Simulation summary

LiAgO2 (Pmna) by HSE12s+SOC -> theoretical band-gap energy 2.69 eV
Li2MgSnS4 (P2/m) by DFT-HSE06 -> theoretical band-gap energy 1.51 eV
Cs2CdMgI2Br4 (I4/mmm) by DD-r2SCANH -> theoretical band-gap energy 3.44 eV
bixbyite Al2O3 (Ia-3) by DFT-HSE06 -> theoretical band-gap energy 7.32 eV; vs lab value: Al2O3 (α, R-3c): band gap = 8.7 eV (single crystal)
CsYS2 (R-3m, rhombohedral) by vdW-DF2 -> theoretical band-gap energy 2.19 eV
antiferrodistortive strontium titanate, +2% strain along the [100] axis, no transverse cell relaxation by DFT-HSE06 -> theoretical band-gap energy 3.24 eV; vs lab value: unstrained SrTiO3 (perovskite, I4/mcm): band gap = 3.22 eV (single crystal, 8 K, photoluminescence)
La3SnO (Imm2, orthorhombic) by DFT-r2SCAN -> theoretical band-gap energy 0.00 eV
Nb3AlC (Pm-3m) by OFR2 -> theoretical band-gap energy 0.00 eV
HfMoS4 (C2/c, monoclinic) by r2SCAN+rVV10 -> theoretical band-gap energy 0.00 eV
MgZnHgO3 (P2/m), +2% uniaxial strain along [001] by DFT-HSE06 -> theoretical band-gap energy 2.29 eV
Sc3SeP2 (Immm) by HISS+SOC -> theoretical band-gap energy 0.00 eV
RbLi2F3 (I4/mmm, tetragonal) by DD-RSH-CAM -> theoretical band-gap energy 13.57 eV